Simulation summary

[DFT-LDA] ScSiGeNbO8 (space group I-4m2, tetragonal): mean atomic volume = 11 Å³/atom
[DFT (PBE)] H-phase Ti2AlC, neutral titanium vacancy, 32-atom host supercell: N(E) within ~0.4 eV of EF = 0.547 states/eV per atom
[HSE06@PBE] rutile GeO2(100) slab (space group P4_2/mnm, tetragonal), thickness t = 8.9 Å: theoretical minimum vertical band gap = 3.943 eV [experimental value: bulk GeO2 (rutile, P42/mnm): band gap = 4.6 eV (single crystal, spectroscopic ellipsometry)]
[DFT (PBE)] Y3TlZnP4 (space group P-43m, cubic): mean atomic volume = 30 Å³/atom
[PBEsol+D3] GaAl2N3 (space group Cmc2_1, orthorhombic), neutral nitrogen antisite on the gallium site, pure-element reservoirs, 24-atom supercell (remark: doubtful: it includes the strain energy of another functional's geometry): E_f = 7.1 eV
[DFT-LDA] VSSe (space group P3m1, trigonal) (remark: doubtful: it includes the strain energy of another functional's geometry): E_f = -0.9 eV/atom
[PET-MAD-S 1.6 (machine-learned potential)] TaMoSSe3 (space group P3m1, trigonal), arsenic incorporated on the sulfur sublattice, 1/4 substitution (remark: doubtful: it includes the strain energy of another functional's geometry): substitution energy E_sub = 1.3 eV
[DFT (PBE)] WGeSi (space group I4mm, tetragonal): N(E) within ~0.2 eV of EF = 0.158 states/eV per atom, average vF = 4.955 10⁵ m/s
[HSE06@PBE] Ba2CaB2O6(100) slab (space group C2/m, monoclinic), thickness t = 4.2 Å: theoretical minimum vertical band gap = 3.733 eV
[SevenNet-l3i5 (machine-learned potential)] Al2PAs (space group P3m1), (11-20) surface, 7.8 Å film: surface energy = 0.7 J/m²
[PET-OMat-S+D3(BJ) (machine-learned potential)] TiO2-II(100) slab, thickness t = 9.2 Å: surface energy = 1.6 J/m² [experimental value: TiO2 (rutile, P42/mnm): mean surface energy = 2.2 J/m² (anhydrous surface)]
[DFT (PBEsol)] In2PSb (space group R3m, rhombohedral), selenium incorporated on the antimony sublattice, 1/7 substitution: N(E) within ~0.4 eV of EF = 0.151 states/eV per atom